{"compound": "alpha-NaVO3", "space_group": "C2/c", "system": "(001) surface, 5.5 Å film", "expt.": "bulk NaVO3 (C2/c): band gap 3.1 eV (powder, 295 K, diffuse reflectance)", "method": "DFT (PBE)", "calculated band gap [eV]": 3.26}
{"compound": "zinc-blende AsGa", "space_group": "No. 216", "system": "(110)-oriented surface, 18.4 Å film", "expt.": "bulk AsGa (F-43m): band gap 1.42 eV (298 K, direct)", "method": "HSE06@PBE", "calculated band gap [eV]": 1.47}